- CsNaPb₂Br₆ (space group R3), neutral sodium vacancy (VNa), 40-atom supercell: DFT (LDA) calculated widest gap near the Fermi level 2.112 eV, calculated gap between filled and empty levels 0.000 eV
- anatase TiO2 (space group I41/amd), Nb substituting for Ti, under -1% of biaxial strain in the (001) plane, 25% Nb: PBE0 (remark: doubtful: the moment doesn't fit the electron count, so bands are partly filled on this k-mesh) calculated widest gap near the Fermi level 3.396 eV, calculated gap between filled and empty levels 0.000 eV, net spin moment of the cell 0.630 μB, largest spin moment on one atom 0.238 μB; vs experimental value: undoped TiO2 (anatase, I41/amd): band gap 3.3 eV (powder, UV-vis diffuse reflectance)
- Ag₃AsS₄ (space group Pmn2₁): DFT-PBEsol calculated widest gap near the Fermi level 0.832 eV, calculated gap between filled and empty levels 0.244 eV
- Ga₂SSeTe (space group Cc), arsenic substitutional on selenium (AsSe), 1 out of 6: DFT-HSE06 calculated widest gap near the Fermi level 2.219 eV, calculated gap between filled and empty levels 0.000 eV
- Y₂Sc₃AlN₆ (space group C2), hafnium substitutional on scandium (HfSc) (site 2 of 3), 1 out of 9: DFT-PBEsol calculated widest gap near the Fermi level 0.229 eV, calculated gap between filled and empty levels 0.000 eV
- BaLu2O4 (space group I41/amd), P substituting for O, 1 in 16: DSH (remark: doubtful) calculated widest gap near the Fermi level 2.482 eV
- HgCr2O4 (space group I41/amd): PBE0 calculated widest gap near the Fermi level 3.552 eV, calculated gap between filled and empty levels 3.552 eV, largest spin moment on one atom 2.483 μB; vs experimental value: HgCr2O4 (Fd-3m): ordered moment 1.74 μB (for Cr, assuming a single magnetic phase, at a low temperature, by neutron diffraction, on a polycrystal)
- InGa₃Al₃Sb₇ (space group Imm2), neutral gallium vacancy (VGa) (site 3 of 3), 28-atom supercell: DFT-r2SCAN calculated widest gap near the Fermi level 0.629 eV, calculated gap between filled and empty levels 0.000 eV
- ZrO2 (space group P42/nmc), Te substituting for Zr, 1 in 8: DFT-HSE06 calculated widest gap near the Fermi level 4.427 eV, calculated gap between filled and empty levels 4.427 eV; vs experimental value: undoped ZrO2 (tetragonal, P42/nmc): band gap 5.8 eV
- Rb₂PtBr₂I₄ (space group I4/mmm), sulfur substitutional on bromine (SBr), 1 out of 8: MN15 (remark: doubtful: the cell's symmetry or starting geometry may have kept it from a lower structure) calculated widest gap near the Fermi level 2.650 eV, calculated gap between filled and empty levels 2.650 eV
- AgInGeS₄ (space group I4̄), phosphorus substitutional on sulfur (PS), 1 out of 20: DFT-PBEsol (remark: doubtful) calculated widest gap near the Fermi level 0.917 eV
- SnSi6 (space group C2/m): HISS calculated widest gap near the Fermi level 0.351 eV, calculated gap between filled and empty levels 0.351 eV